DFT results

When CdGe4Se5 in I4/mmm, tetragonal is calculated with r2SCAN meta-GGA, the mean atomic volume is 22 A^3/atom. When C9H5N in P-1, triclinic (at 2 GPa) is calculated with r²SCAN+D3(BJ), the mean atomic volume is 9 A^3/atom. In the lab, C9H5N (P-1) at ambient pressure shows a volume of 11.57 Å³/atom (173 K, diffraction). When TaVW6S12Se4 in Imm2, orthorhombic is calculated with rVV10, the mean atomic volume is 19 A^3/atom. When AlPSSe3 in P1 is calculated with HISS+SOC, the mean atomic volume is 26 A^3/atom. When BeHgGe2P4 in Aem2 is calculated with DFT (PBEsol), the mean atomic volume is 20 A^3/atom. We ran DFT (PBEsol) on TiNb2Si2 in P4/mbm, tetragonal (-0.75% biaxial strain in the (001) plane) and found that its mean atomic volume is 15 A^3/atom. When TaTi3C4 in Pm-3m, cubic is calculated with DFT (PBEsol), the mean atomic volume is 10 A^3/atom. We ran DFT (PBEsol) on Ba3Ti2O7 in Imm2, orthorhombic and found that its mean atomic volume is 14 A^3/atom. When Pd3Fe7 in C2/m, monoclinic is calculated with r2SCAN meta-GGA, the mean atomic volume is 13 A^3/atom. When Dy2CuGa in P4/mmm, tetragonal (-2.25% uniaxial strain along [001]) is calculated with SevenNet-l3i5 (machine-learned potential) (remark: not the ground state), the mean atomic volume is 22 A^3/atom. When CuZnO2 in P3m1, trigonal is calculated with DFT (PBEsol), the mean atomic volume is 11 A^3/atom. We ran DFT (PBEsol) on BaLaN in P4/nmm and found that its mean atomic volume is 30 A^3/atom. We ran MACE-MPA-0 (machine-learned potential) on InGa3AsSb3 in Amm2, orthorhombic and found that its mean atomic volume is 30 A^3/atom. When SrAg4 in I4/mmm, tetragonal is calculated with vdW-DF3-opt2, the mean atomic volume is 23 A^3/atom. When fcc Fe in Fm-3m is calculated with r2SCAN meta-GGA, the mean atomic volume is 12 A^3/atom. Experiment gives it a volume of 11.58 Å³/atom (diffraction). We ran PET-OMat-S (machine-learned potential) on CuGa4AlTe8 in P-42m, tetragonal (+3% uniaxial strain along [001]) and found that its mean atomic volume is 32 A^3/atom.